| formula | symmetry | case | theory | remark | volume per atom [Å^3/atom] | measured |
|---|---|---|---|---|---|---|
| BeAg₂GeO₄ | I4̄ | - | DFT (PBEsol) | - | 12 | - |
| In₄SnO₈ | C2/m | - | PBEsol+D3 | doubtful: it relaxed to a cell whose proportions differ from the given one's by over 8% | 14 | - |
| CaAuInGa | C2/m | at 1.5 GPa | HSE12 | - | 21 | - |
| MgSb2F12 | P-1 | - | r2SCAN+D3(BJ) | - | 13 | - |
| In₄GaAl₃As₈ | P4̄m2 | - | DFT (PBEsol) | - | 25 | - |
| InGaNSb | Pmn2₁ | - | PET-OMat-S (machine-learned potential) | - | 22 | - |
| Hf₂GaSb₃ | P4̄m2 | at 3 GPa | TPSS | - | 21 | - |
| LiHg₂BSe₄ | I4̄ | -3% biaxial strain in the (001) plane | PET-MAD-S 1.6 (machine-learned potential) | - | 22 | - |
| LiH2N | P-421m | - | rVV10 | - | 8 | LiH2N (I-4): volume = 8.13 Å³/atom (diffraction) |
| Rh | P6₃/mmc | -2% biaxial strain in the (0001) plane | GFN1-xTB (tight binding) | - | 14 | unstrained Rh (Fm-3m): volume = 13.75 Å³/atom (diffraction) |
| YHg2 | P6/mmm | - | hybrid DFT (HSE06) | - | 24 | volume = 23.23 Å³/atom (diffraction) |
| Ag₄CuNCl₂ | Immm | - | BEEF-vdW | - | 21 | - |